Simulation summary

r2SCAN run on MgNaCl₃ (space group Pnma, no. 62) finished: calculated minimum direct band gap = 5.93 eV
HSE06 run on CdAs₄ (space group P2₁/c, no. 14) finished: calculated minimum direct band gap = 0.42 eV
r²SCANh run on rhombohedral copper scandium oxide finished: calculated minimum direct band gap = 3.29 eV, density = 4.60 g cm⁻³, energy above the convex hull of competing phases = 0 meV per atom [experiment: optical gap = 3.88 eV (3-layer polytype, powder, UV-vis absorption spectra)]
HSE06 run on PtSiS (space group Pca2₁, no. 29) finished: calculated minimum direct band gap = 2.35 eV, calculated band gap including spin-orbit coupling = 1.84 eV
r2SCAN run on AlNi₃Hf₃GeAs (space group C222₁, no. 20) finished: calculated minimum direct band gap = 0.68 eV
HSE06 run on Ta2V4O9 (space group P-3c1) finished: calculated minimum direct band gap = 2.28 eV, calculated band gap including spin-orbit coupling = 2.15 eV
HSE06 run on Cs3VO4 (space group Pnma) finished: calculated minimum direct band gap = 5.24 eV, density = 4.46 g cm⁻³, energy above the convex hull of competing phases = -138 meV per atom
HSE06 run on ZnCuLaAs₂ (space group P3m1, no. 156) finished: calculated minimum direct band gap = 1.08 eV
HSE06 run on MgB12C2 (space group Imma) finished: calculated minimum direct band gap = 3.11 eV
HSE06 run on MgSi₁₀C₁₀ (space group R3m, no. 160) finished: calculated minimum direct band gap = 3.53 eV, density = 3.20 g cm⁻³, energy above the convex hull of competing phases = 27 meV per atom
r2SCAN run on TeSe₂ (space group C2, no. 5) finished: calculated minimum direct band gap = 1.15 eV
HSE06 run on CaSiB₂O₆ (space group R-3, no. 148) finished: calculated minimum direct band gap = 7.97 eV
HSE06 run on aluminum chloride (space group R-3c, no. 167) finished: calculated minimum direct band gap = 4.69 eV
HSE06 run on SiC (space group R-3m) finished: calculated minimum direct band gap = 2.71 eV [experiment: SiC (cubic, F-43m): smallest direct gap = 6.0 eV (300 K)]
HSE06 run on GeBO₃ (space group P2₁/c, no. 14) finished: calculated minimum direct band gap = 6.10 eV, calculated band gap including spin-orbit coupling = 6.03 eV, density = 2.82 g cm⁻³, energy above the convex hull of competing phases = 65 meV per atom
HSE06 run on SnCs₄Te₄ (space group P-43n, no. 218) finished: calculated minimum direct band gap = 2.53 eV
HSE06 run on Sn₅Zn₆Sb₁₂ (space group I-43m, no. 217) finished: calculated minimum direct band gap = 0.47 eV
HSE06+D3 run on WMoSe2S2 (space group P-6m2) finished: calculated minimum direct band gap = 1.00 eV, density = 7.80 g cm⁻³, energy above the convex hull of competing phases = 49 meV per atom [experiment: WMoSe2S2 (alloy, P63/mmc): optical gap = 1.74 eV (nanostructure, UV-Vis absorbance)]
HSE06 run on AlTe (space group R3m) finished: calculated minimum direct band gap = 2.43 eV, calculated band gap including spin-orbit coupling = 1.39 eV
HSE06 run on CuP2 (space group P21/c) finished: calculated minimum direct band gap = 1.56 eV
HSE06 run on Sc₂Si₄O₁₁ (space group C2/c, no. 15) finished: calculated minimum direct band gap = 6.94 eV
HSE06 run on SnBe₂GeP₄ (space group P-4m2, no. 115) finished: calculated minimum direct band gap = 1.71 eV
PBEsol run on ThK₂Cl₆ (space group P-62m, no. 189) finished: calculated minimum direct band gap = 3.62 eV
HSE06 run on Zn₂TeS (space group Cm, no. 8) finished: calculated minimum direct band gap = 2.16 eV